Calculated properties

formula	space group	system	measured	theory	remark	result
orthorhombic Eu₄SSe₂Te	Cmmm	-	-	HSE06	-	net magnetic moment μ 3.50 Bohr magnetons per atom
Rb2CsKAg4S4	C2/m	-	-	HSE06	without LO-TO splitting	top zone-centre optical mode 269 1/cm
monoclinic HNaTe	C2	-	-	HSE06	-	calculated Eg (direct) 3.382 eV
rhombohedral Bi₂InS₄Tl	R-3m	1 + 1 superlattice	-	HSE06	-	calculated energy gap 0.54 eV
Cd4Se3Te	R3m	-	-	HSE06	-	calculated energy gap 0.90 eV
orthorhombic N₅Nb₄Ti	Amm2	-	-	PBEsol	-	density 7.802 g/cm³; mean NN distance 2.191 Å; unit cell dimension a 2.821 Å; unit-cell parameter b 14.60 Å; lattice parameter c 5.059 Å; avg. NN distance at the Ti site (6 neighbors) 2.177 Å
tetragonal Fe₂MoNSc	P4/mmm	-	-	r²SCAN	not the ground state	electronic density of states near the Fermi level (within about 0.2 eV) 0.512 states/eV per atom; DOS spin polarization near EF -66.72 %; maximum site-projected spin moment 2.369 μB
orthorhombic CGe₃Sn₂	Imm2	-	-	r²SCAN	-	frequency of the lowest Γ-point optical mode (negative values denote imaginary frequencies) 49.75 1/cm
tetragonal Nb₂Ni	I4/mcm	-	-	PBEsol	without LO-TO splitting	top zone-centre optical mode 318 1/cm
MgIrSb	F-43m	-	-	HISS	-	volume per atom 19.7 Å³/atom
TiNbAl4	F-43m	on the lattice of LuNbAl4	-	r²SCAN	-	electronic density of states near the Fermi level (within about 0.2 eV) 0.493 states/eV per atom
delafossite AgInO2	R-3m	+1% uniaxial strain along [11-20]	unstrained AgInO2 (3-layer polytype, R-3m): smallest direct gap = 3.0 eV (powder, diffuse reflectance)	SOGGA	-	calculated Eg (direct) 0.991 eV
monoclinic Co₃Ge₄Ir	Pm	-	-	r²SCAN	-	mean Co–neighbor distance (6 nearest neighbors) 2.401 Å; mean Ir–neighbor distance (6 nearest neighbors) 2.500 Å
cubic AgPdTi₂	Fm-3m	-	-	r²SCAN	-	volume per atom 16.7 Å³/atom
orthorhombic Cd₂S₃Se₂Zn₃	Imm2	+1% biaxial strain in the (010) plane	-	PBEsol	doubtful	average high-frequency dielectric constant 6.854; directionally averaged long-wavelength refractive index 2.618
SrBi2S6	P-31m	+1% uniaxial strain along [1-100]	-	r²SCAN	-	unit cell dimension a 6.716 Å; lattice parameter c 6.556 Å; density 4.564 g/cm³; mean NN distance 2.665 Å; shortest S nearest-neighbour distance 2.615 Å; longest center-to-vertex distance in the S coordination polyhedron 2.630 Å